Computed values

At the HSE06 on r2SCAN+rVV10 geometries level, h-BN-like Al0.67Sc0.33N with 18.8% Hf and 6.25% compensating vacancies on the cation sublattice, constrained to be planar (stress-free, one quasi-random Al20Sc16Hf9N48 cell) (remark: not checked against measurements) shows a VBM position with the wurtzite VBM as zero, anion-aligned of 0.22 eV and an E_CBM − E_CBM(wurtzite), aligned at the anions of -0.15 eV.

According to ωB97M-V//ωB97X-D3(BJ), gaseous RhOI2 (name: diiodooxorhodium) (remark: not checked against measurements; probably a little low, as the bonds to iodine come out too short) has a first VDE of the corresponding monoanion of 4.16 eV.

According to HISS, a regular O atom near the interface of amorphous HfO2 on amorphous InGa3Zn2O8 (6.3 Å into the amorphous InGa3Zn2O8 from interface 2, total charge +1, reaction: O-H → H on another O, sought towards the channel's middle) (remark: one path at one site in one model; the products have a lower arrangement; not checked against measurements) has a reverse barrier of 0.98 eV.

According to transition-state theory on r2SCAN+rVV10, one Cl2 molecule in a-Si4O5N2 (at one cell's bottleneck, in a ring of 8 Si, 4 N and 4 O atoms, centred 1.91 Å from the nearest atom of the undisturbed glass, closest contact Cl to O 2.50 Å) (remark: not checked against measurements; a learned potential made the glass; for the intact gas, which may also react with the glass; uncertain by an order of magnitude or more; a real film may be far more permeable) has a log10 P at 25 °C for that cell (dilute-gas permeability P in mol/(m·s·Pa)) of -91.1, a log10 P at 200 °C for that cell (dilute-gas permeability P in mol/(m·s·Pa)) of -63.7, a log10 P at 400 °C for that cell (dilute-gas permeability P in mol/(m·s·Pa)) of -49.7 and a log10 P at 900 °C for that cell (dilute-gas permeability P in mol/(m·s·Pa)) of -35.5.

According to r2SCAN+rVV10, the reaction Mo(cht)(CO)2* + H2 → Mo(cht)(CO)2(H2) (which leaves the surface) on amorphous Al2O3 with 7.2 OH per nm², carrying the product of Mo(cht)(CO)3 → Mo(cht)(CO)2* + CO (1.11 nm² cell) (remark: one patch of a glass that a learned potential made; the slab has a lower form) has a net Bader charge of the reacting O atom at the TS of -1.41 e and a net Bader charge of the reacting Mo atom at the TS of 1.43 e.

According to transition-state theory on r2SCAN+rVV10, the reaction Si(OH)(OtBu)3 → C12H27O4Si* + H* (by C-H scission; Si(OH)(OtBu)3 = tris(tert-butoxy)(hydroxy)silane) on bare tungsten(110) (1.13 nm² cell, gas at 10 Pa) (remark: this method missed its lab check on sticking probabilities; crowded by its periodic images; with estimated vibrations) has a log10 of the back-reaction rate constant in s⁻¹ at 250 °C of 1.6 and a log10 of the probability of reaction per gas-surface collision at 250 °C of 0.0.

At the DFT-r2SCAN level, a free-standing 0.76 nm thick (100) film of Rh in Fm-3m (4 atomic layers, 300 K, current along [001]) (remark: not checked against measurements; magnetic here, unlike the bulk, perhaps spuriously; functionals differ widely on its moments) shows a ballistic-limit G/W of 17.4 G₀/nm, a conductance per unit cross-section in the ballistic limit of 1.77 ×10¹⁵ S/m², a per-area ballistic conductance ratio (G/A)/(G/A)_bulk of 0.746, a CRTA conductivity divided by the bulk value at identical τ of 0.564 and a ratio of majority-spin to total ballistic conductance of 39 %.

At the PBEsol ΔSCF on r2SCAN geometries level, a F–H defect pair (F_{O}–H_{i}) in monoclinic Ga2O3 (charge 0, on the O site with 3 Ga at 1.84 to 1.94 Å, atom: F with 3 Ga at 1.94 to 2.14 Å and 1 O at 2.51 Å, part of the defect) (remark: such values missed their lab check, which had only other elements) shows a F 1s XPS chemical shift vs. F on the O site (q = +1) of -0.79 eV.

At the PBE0-D3(BJ)//ωB97X-D3(BJ) level, the gas-phase dissociative ionization e⁻ + CoF(CO)3 → CoF(CO)2 + CO⁺ + 2 e⁻ (remark: not checked against measurements; a ground state's spin is unsure) shows a thermodynamic energy threshold E_thr at 0 K of 14.92 eV.

According to PBEsol on HSE06 geometries, a vacancy–H defect pair (Va_{N}–H_{i}) in GaN (charge +1, spin 1/2, about Cs symmetry, nucleus: H with 2 Ga at 1.79 Å, part of the defect, 2.5 Å from the atom with the most spin) (remark: this charge is never the stable one) has an isotropic ¹H HFCC a_iso of 110 MHz, an electron–nuclear dipolar coupling A_dip of ¹H (A∥ = A_iso + 2A_dip) of 5.53 MHz and a net unpaired spin inside the atomic Voronoi polyhedron of 0.147 electrons.

At the transition-state theory on optB88-vdW//r2SCAN+rVV10 level, tricarbonyl(trimethylenemethane)ruthenium adsorbed on a full inhibitor layer of acetic acid (bound by AcOH → C2H3O2* + ½ H2; 7.6 per nm²) on bare Ru(0001) (1.57 nm² cell, gas at 10 Pa) (remark: not checked against measurements; with estimated vibrations) shows a log10 θeq of the intact molecule at 250 °C, neglecting reactions of -9.8.

At the ωB97M-V/SMD//B3LYP-D4 with no outer waters level, the ligand substitution reaction [In(H2O)6]³⁺ + C3H4N2 → [In(C3H4N2)(H2O)5]³⁺ + H2O in water (ligand, in any protonation state: pyrazole) (remark: this method missed its lab check; the method's mean absolute error on like measurements is 8.1 log units; a structure keeps a stray imaginary mode) shows a base-10 logarithm of the binding constant K at 25 °C of 3.0 and a standard free energy of reaction (ΔG°_r, 25 °C) of -17.0 kJ mol⁻¹.

At the r2SCAN+rVV10 level, the etch reaction MgCl2(s) + 2 HBr(g) → MgBr2(g) + 2 HCl(g) of MgCl2 bulk phase in R-3m shows an overall energy of reaction per atom etched of 2.52 eV.

At the DFT-HSE06 level, amorphous In2O3 with an O vacancy (180-atom sample no. 7, Fermi level at the conduction band minimum, against ½O2) (remark: a learned potential made the glass; not checked against measurements) shows a formation energy at the most stable site in charge state +2 of 1.08 eV and a formation energy at the most stable site in charge state 0 of 1.88 eV.

At the PBE0-D3(BJ) on r2SCAN+rVV10 geometries level, one Kr atom in amorphous SiO2 structure of typical density obtained via bond-switching moves (remark: not checked against measurements; the glass is a bond-switching model) shows an energy of solution at the energetically preferred site (w.r.t. the free gas, negative means bound, median of 5 model cells) of -0.28 eV.

According to DFT-r2SCAN, orthorhombic Sr3Al2Sn2 in No. 71 (axes a < b < c) has a length of lattice vector a of 4.494 Å, a cell parameter along the b axis of 4.990 Å and a c-axis length of 19.931 Å. When it is measured, a = 4.465, b = 4.944, c = 19.795 Å (diffraction, on the paper's own axes).

At the LAK level, oP10-CrB4 (r2SCAN structure, axes c < a < b) shows an areal ballistic conductance for transport normal to the (111) plane of 0.143 ×10¹⁵ S/m².

According to optB86b-vdW, a 3-layer-thick WS2 film with an AbA–CaC–AcA stacking pattern (sites lettered from the bottom, anions in capitals) (remark: not checked against measurements) has a mean on-site electrostatic potential of layer 2 with respect to that of layer 1 (layers labeled from the bottom) of 63.3 mV and a mean on-site electrostatic potential of layer 3 with respect to that of layer 2 (layers labeled from the bottom) of -7.2 mV.

According to rev-vdW-DF2, the reaction CH2CN* → CH2* + CN* on Si-terminated NiSi2(111) (remark: this method missed its lab check) has an ETS − EIS, with the adsorbed reactant as initial state of 1.65 eV.

At the DFT-HSE06 level, a N–F defect pair (N_{C}–F_{i}) in 4H-SiC (in its lowest form at each charge) (remark: not checked against measurements) shows an Ω_rel at q = 0 of 5.7 Å^3, a slope of the defect formation energy versus biaxial strain in the (001) plane (tensile positive) for charge state 0 of -156 meV/%, a strain sensitivity of the defect formation energy under [100] uniaxial tensile stress, signed minimum over orientations (q = 0) of -67 meV/% and a strain sensitivity of the defect formation energy under [100] uniaxial tensile stress, signed maximum over orientations (q = 0) of -59 meV/%.

At the HSE06-D3(BJ)//r2SCAN+rVV10 level, the etch step (*Si)(*SiH)2SiF + F2(g) → (*Si)(*SiH)SiF2 + *SiHF (F2 breaking the Si-Si chain bond) on Si(110), with one H on each top Si atom (1.25 nm² cell) (remark: its k-points omit Γ, so the gap may be too wide; the molecule's second half may instead land elsewhere or escape) shows a calculated electronic band gap of the product-adsorbed thin slab, with surface states included of 2.49 eV.

According to DD-RSH-CAM, a Pd dopant on an In site (Pd_{In}) in InAs (remark: this charge state isn't settled) has a shortest Pd–As bond length, q = +1 of 2.42 Å and a displacement of Pd from the lattice site in charge state +1 of 0.17 Å.

At the rev-vdW-DF2 level, MoF6 adsorbed on Mo(110) precovered with 10.7 NH per nm² (1.12 nm² cell) shows a d_min(F–Mo), adsorbate F to surface Mo of 2.25 Å and a longest intra-adsorbate Mo-F bond length of 2.03 Å.

According to a collision-limit estimate on PBE0-D3(BJ) with Lindemann falloff, the gas-phase reaction AlH2(iPr-amd) → AlH2 + iPr-amd (iPr-amd: N,N'-diisopropylacetamidinate) (remark: not checked against measurements) has an upper-limit log10 k (k in s⁻¹) at 300 °C with 100 Pa of N2 as bath gas of -25.4.

At the ωB97M(2)//PBE0-D3(BJ) level, the gas-phase reaction InH2(nPr) → InH + C3H8 (remark: not checked against measurements) shows a reaction enthalpy at 298 K of -25.8 kJ mol⁻¹.

According to transition-state theory on optB88-vdW//r2SCAN+rVV10 (no better than guessing on published processes), the initial uptake of MoCl5 after the inhibitor butylphosphonic acid (100 Pa; a layer with a one-molecule gap in each cell wherever it stays) on OH-terminated amorphous WO3 (4.1 groups/nm², a model for natively oxidized W) compared to OH-terminated amorphous SiO2 (4.1 groups/nm²) (precursor at 10 Pa) (remark: r2SCAN+rVV10 missed its lab check on sticking probabilities; first steps on ideal surfaces, not a film's selectivity; one patch of a glass that a learned potential made; the limits are for a further step that takes 1 s or no time; the slab has a lower form; this approach missed its lab check on selectivity; uptake on oxidised W is rough) has a lower limit of log10 of the uptake rate on oxidized W over that on SiO2 at 400 °C of -1.2, a lower limit of log10 of the uptake rate on oxidized W over that on SiO2 at 550 °C of -1.8, an upper end of the estimated range of log10 of the oxidized W to SiO2 uptake rate ratio at 400 °C of 0.0 and an upper end of the estimated range of log10 of the oxidized W to SiO2 uptake rate ratio at 550 °C of 0.0.

At the RPBE on r2SCAN geometries level, interstitial Ti in amorphous Ta50C25N25 (relaxed from the largest voids, mean over sites) (remark: the same calculation in r2SCAN missed its lab check; a learned potential made the glass; a lower path may be missing; the glass settled further at some sites; single hops understate the barrier to diffusion) shows a minimum single-hop barrier of 2.04 eV and an E_sol(TS) of the lowest-barrier hop, ref. bulk Ti of 0.84 eV.

According to r2SCAN-D4//ωB97X-D3(BJ), the gas-phase dissociative ionization e⁻ + CuH → Cu⁺ + H + 2 e⁻ (remark: not checked against measurements) has a thermodynamic energy threshold E_thr at 0 K of 11.07 eV.

According to transition-state theory on r2SCAN+rVV10, the etch step (*N)2(*NH)Si(OH) + H2O(g) → (*N)2Si(OH)2···*NH2 (H2O adding across the Si-N back bond (to *NH), with a neighbouring group of the surface as the proton's relay) on β-Si3N4(0001) with 6.0 OH and 6.0 NH per nm² (1.50 nm² cell) (remark: this method missed its lab check on barriers; the surface is metastable, as it has a lower form) has a log10(r/s⁻¹) for barrier crossing per vacant site from the gas at 1 Torr and 25 °C of -18.6, a log10(r/s⁻¹) for barrier crossing per vacant site from the gas at 1 Torr and 250 °C of -10.2, a log10(r/s⁻¹) for barrier crossing per vacant site from the gas at 1 Torr and 600 °C of -5.7, a log10 of the rate constant in s⁻¹ for reaction from the adsorbed state at 25 °C of -17.8, a log10 of the rate constant in s⁻¹ for reaction from the adsorbed state at 250 °C of -5.3 and a log10 of the rate constant in s⁻¹ for reaction from the adsorbed state at 600 °C of 1.2.

At the HSE06 on r2SCAN geometries level, antimony interstitial in hydrogenated SiCN glass, 39 at.% hydrogen (mean over cells' lowest sites) (remark: not checked against measurements; the glass is a bond-switching model) shows a trap level Et − Ev (1+/2+) of 0.36 eV, a trap level Et − Ev (0/1+) of 1.60 eV and a trap level Et − Ev (1−/0) of 2.72 eV.

At the DFT-PBEsol level, perovskite-type SrTiO3 in which calcium replaces 4 of the strontium atoms in 8 formula units (one quasi-random cell, (001) film clamped to the lattice of LaNiO3, space group Pm, pseudocubic axes a ≤ b) (remark: the same calculation in PBEsol on the r2SCAN+rVV10 structure missed its lab check; for one orientation of the dopants) shows an ε∞,aa of 6.12, an ion-clamped dielectric constant along b of 6.14 and a cc component of the high-frequency dielectric tensor ε∞ of 5.56.

At the DFT-r2SCAN level, an O atom (bonded to 4 In; to 3 In without the defect; 3.88 Å from the defect) at an O vacancy (charge +2; the missing O was bonded to 4 In; nearest metals In at 2.3 Å, In at 2.4 Å, In at 2.4 Å, In at 2.8 Å and In at 3.4 Å) in amorphous In-Ga-Zn oxide (In:Ga:Zn = 10:1:1) (remark: such values missed their lab check; a learned potential made the glass) shows a ¹⁷O QCC (C_Q) of 3.17 MHz and a quadrupole asymmetry parameter η of 0.07.